Ca5Al6O14 [Cmc21], at 600 K; r2SCAN; lattice thermal conductivity 2.1 W m-1 K-1; monoisotopic lattice thermal conductivity 2.1 W m-1 K-1; lattice thermal conductivity of a polycrystal with 100 nm grains 1.9 W m-1 K-1; phonon thermal diffusivity 0.71 mm²/s; constant-volume heat capacity 2.94 MJ/(m³ K); anharmonic phonon line width in % of frequency (heat-capacity-weighted average) 4.9
RhBi2 [P21/c], holes; HSE06+SOC; peak thermoelectric power factor per relaxation time at 600 K for a thermopower magnitude of 100 μV/K or more 47 ×10¹⁰ W/(m K² s)
cubic K3BiO3 [I-43m]; r2SCAN; highest infrared-active longitudinal optical mode frequency 578 cm^-1
rhombohedral Zn3InAlO6 [R3m]; r2SCAN; formation energy per atom -2.05 eV atom⁻¹
orthorhombic ZrSnTe4 [Cmc21]; r²SCAN and r²SCAN+rVV10; highest infrared-active longitudinal optical mode frequency 225 cm^-1
rhombohedral GeTa(PO4)3 [R3c]; r2SCAN; n (E ⊥ c) 1.726; refractive index nc (E ∥ c) 1.694
monoclinic Ba2RuO2Se2 [C2/m], at 300 K; r2SCAN; 50% quantile of the κL-weighted phonon frequency distribution 50 cm^-1; 90% quantile of the κL-weighted phonon frequency distribution 141 cm^-1
beta-yttrium trifluoride; r2SCAN; electronic dielectric constant 2.57; ionic contribution to the dielectric constant 8.33; refraction index 1.60; double refraction 0.039; below-gap reflectance 0.054; electronic polarisability 3.92 Å³ per formula unit [experiment: electronic permittivity 2.453 (along c, 295 K, polarized infrared reflectance), refractive index 1.46 (at 2500 nm)]
tetragonal Cu2HgSiS4 [I-42m], p-type carriers; r²SCAN+SOC (remark: The undoped crystal's own electrons and holes change the coefficient by 10 μV/K or more up to 10¹⁸ per cm³ at 600 K and up to 10¹⁹ at 900 K, and the second set's often at heavier doping and lower temperature too. Those values, of which some even have their sign reversed, hang on the gap, and on giving electrons and holes the same relaxation time. r2SCAN usually makes a gap too narrow. HSE06 gives these bands a gap of 1.56 eV); thermopower at 600 K for a doping level of 1e+18 cm⁻³ 711 μV/K; thermopower at 600 K for a doping level of 1e+19 cm⁻³ 559 μV/K; thermopower at 600 K for a doping level of 1e+20 cm⁻³ 365 μV/K; thermopower at 600 K for a doping level of 1e+21 cm⁻³ 186 μV/K
Sr4MnF10 [I4/m]; r²SCAN+U; mean atomic volume 15.2 Å³/atom
spinel cadmium indate; r2SCAN; highest lattice vibrational frequency 602 cm^-1; mean phonon frequency 309 cm^-1; TD derived from the average phonon frequency 593 K; max. phononic bandgap width 13 cm^-1; zero-point energy (ZPE) 57.4 meV per atom; isochoric specific heat capacity (298 K) 0.348 kJ/(kg K)
rhombohedral Gd6WO12 [R-3]; r2SCAN (remark: without LO-TO splitting); maximum zone-center phonon frequency (no LO-TO splitting) 784 cm^-1